{"compound": "TaWCo6", "space_group": "P-6m2", "method": "EAM (force field)", "lowest optical phonon at the zone centre (negative if imaginary) [cm⁻¹]": 41.40}
{"compound": "Hf3ZrO8", "space_group": "Pmm2", "system": "-2.4% biaxial strain in the (100) plane", "method": "PBE", "calculated band gap [eV]": 4.28}
{"compound": "Zr2GeSiO8", "space_group": "#82", "system": "-3.6% uniaxial strain along [001]", "method": "MACE-MPA-0 (machine-learned potential)", "volume [Å³/atom]": 10.4}
{"compound": "AuCu3OS", "space_group": "#160", "method": "MACE-MPA-0 (machine-learned potential)", "remark": "doubtful: it relaxed to a cell whose proportions differ from the given one's by over 8%", "volume [Å³/atom]": 17.3}
{"compound": "B2NP", "space_group": "#187", "method": "GFN1-xTB (tight binding)", "remark": "doubtful: it relaxed to a cell whose proportions differ from the given one's by over 8%", "shear modulus (Hill average) [GPa]": 17.53, "Young's modulus (Hill average) [GPa]": 49.89, "elastic constant C11 [GPa]": 401.4, "elastic constant C12 [GPa]": 393.5, "elastic constant C13 [GPa]": 12.06, "elastic constant C33 [GPa]": 30.54}
{"compound": "Pd5Ge2", "space_group": "#166", "method": "PBEsol", "density of states within about 0.2 eV of the Fermi level [states/eV per atom]": 0.312}
{"compound": "K2NbBiO6", "space_group": "#225", "method": "SevenNet-l3i5 (machine-learned potential)", "bulk modulus [GPa]": 126}
{"compound": "W3ReS8", "space_group": "#187", "system": "at 1.5 GPa", "method": "PBE+D3(BJ)", "density of states within about 0.4 eV of the Fermi level [states/eV per atom]": 0.243}
{"compound": "SrFe5O8", "space_group": "#83", "method": "r2SCAN", "magnetic moment [μB/atom]": 0.00}
{"compound": "MgCdTe2", "space_group": "#123", "system": "-1.5% uniaxial strain along [001]", "method": "PET-OMAD-S (machine-learned potential)", "energy relative to the unstrained cell [meV/atom]": 1.909, "uniaxial stress, positive in tension [GPa]": -1.591}
{"compound": "InTe", "system": "isolated sheet, on the lattice of InSe", "method": "PBE+D4", "hole mass (harmonic mean over directions) [m_e]": 0.206}
{"compound": "tetragonal CsO2", "system": "at 4 GPa", "observed": "CsO2 (I4/mmm) at ambient pressure: volume 24.55 Å³/atom (diffraction)", "method": "r2SCAN", "volume [Å³/atom]": 20.4}
{"compound": "LiRuN", "space_group": "#186", "system": "+1.6% biaxial strain in the (0001) plane", "method": "PBEsol", "volume [Å³/atom]": 12.6}
{"compound": "Hg2TeS", "space_group": "#123", "method": "PBEsol", "volume [Å³/atom]": 24.0}
{"compound": "Au5HCl4", "space_group": "#139", "method": "r²SCAN+D3(BJ)", "density [g/cm³]": 7.927, "mean distance to the nearest neighbour [Å]": 2.188, "lattice constant a [Å]": 10.88, "lattice constant c [Å]": 3.990, "mean distance from the Cl site to its 2 nearest neighbours [Å]": 2.439}
{"compound": "Na2MgGeO4", "space_group": "#12", "system": "-3% biaxial strain in the (001) plane", "method": "PBEsol", "lattice constant a [Å]": 10.48, "lattice constant b [Å]": 2.899, "lattice constant c [Å]": 5.242, "density [g/cm³]": 4.375, "mean distance to the nearest neighbour [Å]": 2.024, "shortest distance from Ge to its first shell of neighbours [Å]": 1.899}
{"compound": "rocksalt PbS", "space_group": "#225", "system": "at 4 GPa", "observed": "PbS (Fm-3m) at ambient pressure: volume 25.86 Å³/atom (120 K, diffraction)", "method": "PBEsol", "volume [Å³/atom]": 24.2}
{"compound": "PdNi5Sn2", "space_group": "Pmm2", "method": "PBE", "volume [Å³/atom]": 13.6}
{"compound": "InGaAs2", "space_group": "Cm", "system": "+1.2% uniaxial strain along [100]", "method": "MACE-MPA-0 (machine-learned potential)", "energy relative to the unstrained cell [meV/atom]": 0.781, "uniaxial stress, positive in tension [GPa]": 0.792}
{"compound": "TiSiC2", "space_group": "#156", "method": "PBEsol", "formation energy [eV/atom]": -0.13}
{"compound": "NaLiGa2Te4", "space_group": "#113", "method": "PBEsol", "density [g/cm³]": 4.535, "mean distance to the nearest neighbour [Å]": 2.657, "lattice constant a [Å]": 6.710}
{"compound": "TiCr2NbO8", "space_group": "#65", "method": "PET-OMat-S (machine-learned potential)", "bulk modulus [GPa]": 201}
{"compound": "CsScMo2O8", "space_group": "#164", "method": "r2SCAN", "electron effective mass [m_e]": 1.16}
{"compound": "Ga6PAs2Sb3", "space_group": "#6", "system": "on the lattice of In6PAs2Sb3", "method": "PBE", "density of states within about 0.4 eV of the Fermi level [states/eV per atom]": 0.097}